Al<sub>4</sub>Zr<sub>2</sub>C<sub>5</sub> (R-3m), F<sub>C</sub> defect (next to 3 Al and 3 Zr), site fraction 1/20 / DFT-r2SCAN / lattice constant a 3.350 Å / lattice constant c 41.18 Å / mean distance from the doped site to its 6 nearest neighbours 2.464 Å / change in volume per atom 0.850 %
thortveitite-type Ca<sub>2</sub>As<sub>2</sub>O<sub>7</sub>(110) surface, 11.1 Å thick film / DFT-HSE06 (remark: doubtful: the cells may differ in a second way, such as a distortion that only some of them made, so their differences needn't come from the stated change) / calculated smallest direct gap 5.675 eV
orthorhombic CuGeO3 (Pmma) / r2SCAN+rVV10 (remark: not the ground state) / largest spin moment on one atom 0.715 μB
FeCo4Ni7 (P-1), (001) surface, 18.0 Å film / DFT-r2SCAN / net moment 1.27 μB/atom
Hf<sub>2</sub>VS<sub>4</sub>Se<sub>2</sub> (C2/m), nanosheet, thickness of 2 layers / r2SCAN+D3(BJ) / cleavage energy 0.39 J/m2
TaPd(100) surface (P4/nmm), 9.8 Å thick film / DFT-HSE06 / density of states within about 0.2 eV of the Fermi level 0.796 states/eV per atom
Au6AgSn8 (R-3), (10-11) surface, 13.1 Å film / r2SCAN+SOC (remark: doubtful: it includes the strain energy of another functional's geometry) / surface energy 0.43 J/m2
Pt<sub>2</sub>S<sub>3</sub> (R-3m), Co<sub>Pt</sub> defect (3-fold site), site fraction 1/12 / rVV10 / density of states within about 0.4 eV of the Fermi level 0.290 states/eV per atom
Ca<sub>2</sub>Pd<sub>3</sub>AuAl<sub>4</sub> (P-4m2), Zr<sub>Ca</sub> defect, site fraction 1/8 / r2SCAN+SOC (remark: doubtful: it includes the strain energy of another functional's geometry) / substitution energy 0.65 eV
TaW<sub>2</sub>Mo<sub>4</sub> (I4mm) / DFT-r2SCAN / energy of formation -0.08 eV/atom
HfZrCl4Br4 (P2) / r2SCAN+D3(BJ) / shear modulus (Hill average) 5.76 GPa / Young's modulus (Hill average) 14.93 GPa / energy of mixing from HfCl2Br2 and ZrCl2Br2 in the P2/c structure -0.173 meV/atom / Poisson's ratio (Hill average) 0.297
Sr<sub>3</sub>IrN<sub>3</sub> (P6<sub>3</sub>/m), C<sub>N</sub> defect, site fraction 1/12 / DFT (LDA) / density of states within about 0.4 eV of the Fermi level 0.604 states/eV per atom
Ba<sub>2</sub>ZnSn(010) surface (P2<sub>1</sub>/m), 14.4 Å thick film / DFT-r2SCAN (remark: doubtful: the gap is so narrow that the bands may be crossed or inverted) / calculated band gap 0.03 eV
CaAg2ZnF8 (C2/m), (010) surface, 6.9 Å film / PET-MAD-S 1.6 (machine-learned potential) / surface energy 0.50 J/m2
Co<sub>4</sub>NiCu<sub>2</sub> (R-3m) / PET-OMat-S (machine-learned potential) / elastic constant C44 67.06 GPa / Poisson's ratio (Hill average) 0.299 / longitudinal speed of sound in a polycrystal 5.635 km/s / transverse speed of sound in a polycrystal 3.015 km/s / elastic Debye temperature 449.7 K
Ag5Cu3 (Pmm2), Mn substituting for Cu (site 2 of 2), 1 in 12 / DFT-r2SCAN / density of states within about 0.4 eV of the Fermi level 0.288 states/eV per atom / spin polarisation near the Fermi level -6.60 % / net spin moment of the cell 4.281 μB / largest spin moment on one atom 4.226 μB
Ba2BiI (R-3m) / SevenNet-l3i5 (machine-learned potential) (remark: doubtful: it relaxed to a cell whose proportions differ from the given one's by over 8%) / elastic constant C44 12.73 GPa / Poisson's ratio (Hill average) 0.345 / longitudinal speed of sound in a polycrystal 2.325 km/s / transverse speed of sound in a polycrystal 1.130 km/s / elastic Debye temperature 104.8 K
TaW<sub>3</sub>S<sub>5</sub>Te<sub>3</sub> (Pm), Se<sub>S</sub> defect (site 2 of 5), site fraction 1/10 / DFT-r2SCAN / density of states within about 0.4 eV of the Fermi level 0.310 states/eV per atom
YIr<sub>2</sub>B<sub>2</sub>(010) surface (Fddd), 4.6 Å thick film / mTASK / density of states within about 0.2 eV of the Fermi level 0.562 states/eV per atom
zircon-type ScVO<sub>4</sub> / DFT-HSE06 / elastic constant C44 26.37 GPa / Poisson's ratio (Hill average) 0.368 / longitudinal speed of sound in a polycrystal 7.755 km/s / transverse speed of sound in a polycrystal 3.545 km/s / elastic Debye temperature 523.6 K
In4Se3S (P2/m), sheet, 1 layer / r2SCAN+rVV10 / calculated smallest direct gap 2.083 eV
SnAsTe<sub>3</sub> (R3m), nanosheet, thickness of 2 layers / rVV10 / cleavage energy 0.51 J/m2
Al<sub>3</sub>GaTe<sub>2</sub>Se<sub>2</sub> (Cm) / rev-vdW-DF2 / calculated band gap 0.62 eV
Ti<sub>2</sub>MnPt<sub>2</sub>CuAl<sub>2</sub> (P-4m2), neutral v<sub>Cu</sub> defect, 32-atom supercell / r2SCAN+SOC / density of states within about 0.4 eV of the Fermi level 0.326 states/eV per atom
Pd<sub>2</sub>B (Pnnm), Mo<sub>Pd</sub> defect, site fraction 1/16 / DFT-PBEsol / density of states within about 0.4 eV of the Fermi level 0.358 states/eV per atom
Co2Pd2Ni3 (Imm2), (100) surface, 6.4 Å film / DFT-r2SCAN / density of states within about 0.2 eV of the Fermi level 0.946 states/eV per atom / spin polarisation near the Fermi level -65.78 % / largest spin moment on one atom 2.273 μB
TaCrAlC(11-20) surface (P-6m2), 7.4 Å thick film / r2SCAN+rVV10 / density of states within about 0.2 eV of the Fermi level 0.392 states/eV per atom / spin polarisation near the Fermi level 32.33 % / largest spin moment on one atom 2.722 μB
Pt<sub>4</sub>PdZn<sub>5</sub>(110) surface (P4/mmm), 6.0 Å thick film / DFT-r2SCAN (remark: doubtful) / density of states within about 0.2 eV of the Fermi level 0.273 states/eV per atom
PtSn<sub>2</sub>V<sub>2</sub>Se<sub>10</sub> (Cm), nanosheet, 1 ML / DFT-HSE06 (remark: not the ground state) / calculated band gap 0.00 eV
VSnS3Te (P3m1), neutral S vacancy (site 1 of 3), 24-atom cell / DFT-r2SCAN (remark: doubtful: the run may have ended in a false, metastable or unconverged electronic or spin state) / density of states within about 0.4 eV of the Fermi level 0.346 states/eV per atom / spin polarisation near the Fermi level 52.91 % / net spin moment of the cell 6.414 μB
La<sub>9</sub>Ga<sub>4</sub>(110) surface (I4/m), 8.6 Å thick film / HSE12s / work function 2.99 eV
Ga<sub>2</sub>Te<sub>5</sub> (I4/m), Be<sub>Te</sub> defect (4-fold site), site fraction 1/20 / r2SCAN+D3(BJ) / calculated widest gap near the Fermi level 1.123 eV / calculated gap between filled and empty levels 1.123 eV; vs experiment: Ga2Te5 (I4/m): smallest direct gap 1.36 eV (film, optical absorption corrected for scattering)